DFT results

crystal; space group; case; theory; remark; result; lab value
MgNiRuZr; F-43m, No. 216; constrained to the ZrRuNiIn lattice; LDA; doubtful; maximum local spin moment 0.000 Bohr magnetons; -
SrFe2O6; P-31m; -; mBJ; not the ground state; maximum local spin moment 2.072 Bohr magnetons; -
MoO8WY2; C2, No. 5; -; HSE03; -; maximum local spin moment 1.139 Bohr magnetons; -
MgO5V2; Cmcm, No. 63; -; r2SCAN+rVV10; -; maximum local spin moment 0.777 Bohr magnetons; -
CsErS2; R-3m; -1.2% biaxial strain in the (0001) plane; PBEsol+SOC; -; "maximum local spin moment 2.614 Bohr magnetons; maximum magnitude of the site-projected orbital moment 4.045 Bohr magnetons"; -
InPbCrF6; P3; -; HSE06; -; maximum local spin moment 2.607 Bohr magnetons; -
CuIO6Sr; P312, No. 149; -; MGGAC; -; maximum local spin moment 0.003 Bohr magnetons; -
LiFeZr2O6; R3; -; PBEsol+SOC; -; "maximum local spin moment 3.980 Bohr magnetons; maximum magnitude of the site-projected orbital moment 0.017 Bohr magnetons"; -
CuInMn2S4; I-42m, No. 121; constrained to the CuMn2InSe4 lattice; PBEsol; -; maximum local spin moment 4.182 Bohr magnetons; -
FeGaLa2O6; R-3, No. 148; -; LAK; not the ground state; maximum local spin moment 4.135 Bohr magnetons; -
CuO3Si; Pmma, No. 51; -; r2SCAN+SOC; not the ground state; "maximum local spin moment 0.693 Bohr magnetons; maximum magnitude of the site-projected orbital moment 0.027 Bohr magnetons"; -
ZrVI6; P-31m; at 2 GPa; mBEEF; not the ground state; maximum local spin moment 2.555 Bohr magnetons; -
Rb2CrF5; P4/mmm; -; r2SCAN; -; maximum local spin moment 2.522 Bohr magnetons; -
BaCaFeO5Sr; Imm2, No. 44; -; PBEsol; doubtful: the k-mesh, or the interpolation on it, may be too coarse; maximum local spin moment 2.248 Bohr magnetons; -
FeCo2PdN; P4/mmm; +3.38% shear strain between [110] and [001]; HSE12s; -; maximum local spin moment 3.318 Bohr magnetons; -
LiRuBi2O6; R3; -; rVV10; not the ground state; maximum local spin moment 1.887 Bohr magnetons; -
I6Mg2Mn; C2/m, No. 12; constrained to the Mg2CaI6 lattice; LDA; -; maximum local spin moment 4.729 Bohr magnetons; -
MgVO3; Cmcm; +1.6% biaxial strain in the (100) plane; mTASK; -; maximum local spin moment 1.153 Bohr magnetons; -
KS2Tb; R-3m, No. 166; -; PBEsol; -; maximum local spin moment 5.865 Bohr magnetons; -
Cl6Cs2FeNa double perovskite; -; -; B1WC; -; maximum local spin moment 4.025 Bohr magnetons; ordered moment = 3.4 μB (for Fe, 1.5 K, neutron powder diffraction)
Cl6LiRe; C2/m, No. 12; -; rVV10; doubtful; maximum local spin moment 1.315 Bohr magnetons; -
Mn2OSe; I-42d, No. 122; -; TPSSh; not the ground state; maximum local spin moment 4.499 Bohr magnetons; -
F6PdRu; R-3, No. 148; (0001)-plane biaxial strain: -0.5%; PBEsol; doubtful: a reported test of magnetic order or of stability may not show what is said of it; maximum local spin moment 1.043 Bohr magnetons; -
CN2Ni; P-6m2, No. 187; at p = 4 GPa; HSE06; -; maximum local spin moment 1.546 Bohr magnetons; -